First-principles data

Crystal; Symmetry; System; Functional; Remark; Result; measured
YInI6; -; Va_Y^0 in a sheet, 32-site supercell; r²SCAN; -; calculated gap between filled and empty levels 0.905 eV; -
Au8CuGe2; C2/m; Cu_i^0, 33-site supercell; r²SCAN; doubtful: the cells may differ in a second way, such as a distortion that only some of them made, so their differences needn't come from the stated change; density of states within about 0.4 eV of the Fermi level 0.294 states/eV per atom; -
Hf3Zn3N; Fd-3m; Ga_Zn (12-fold site), on 1 of 12 sublattice sites; PBEsol; -; density of states within about 0.4 eV of the Fermi level 0.571 states/eV per atom; -
Ta4CrMn; P4/mmm; -; PBEsol+DMFT; -; calculated band gap 0.00 eV; -
YSc2Ni3; P4/mmm; (110) face, thickness t = 4.5 Å; optPBE-vdW; -; density of states within about 0.2 eV of the Fermi level 0.802 states/eV per atom; -
CaAgCu4; F-43m; -; HSE06; -; density of states within about 0.4 eV of the Fermi level 0.319 states/eV per atom; -
PbO2; Pnnm; (001) face, thickness t = 8.5 Å; LDA; -; calculated band gap 0.00 eV; bulk PbO2 (β, P42/mnm): optical gap = 1.7 eV
Sn3S4Se2; C2/m; -; r²SCAN+D3(BJ); -; hole mass (harmonic mean over directions) 0.643 m_e; -
HfMoO4; I4_1/amd; (110) face, thickness t = 5.3 Å; HISS; doubtful: it includes the strain energy of another functional's geometry; surface energy 1.99 J/m2; -
Pb5SSe3Te; I4mm; (100) face, thickness t = 4.3 Å; HSE06; -; ionization potential 5.19 eV; -
TaRh3; R-3m; -; PET-MAD-S 1.6 (machine-learned potential); -; volume 14.5 Å³/atom; TaRh3 (Pm-3m): volume = 14.38 Å³/atom (diffraction)
Co2CuAl3; P4/mmm; -; PBEsol; -; density of states within about 0.2 eV of the Fermi level 0.399 states/eV per atom; -
Ba2AgSbO6; I4/m; (100) surface, 5.6 Å film; PBEsol; -; surface energy 0.91 J/m2; -
Hf5Ge3; P63/mcm; -; PBEsol; -; density of states within about 0.4 eV of the Fermi level 0.496 states/eV per atom; -
SnGe4Si; Cm; (010) face, H-passivated thin film, t = 8.2 Å; PBEsol+D3; doubtful: it includes the strain energy of another functional's geometry; surface energy relative to the bulk and H2 molecules 0.313 J/m²; -
K2NaZnF6; Fm-3m; (110) face, thickness t = 5.9 Å; BEEF-vdW; doubtful: it includes the strain energy of another functional's geometry; surface energy 0.52 J/m2; -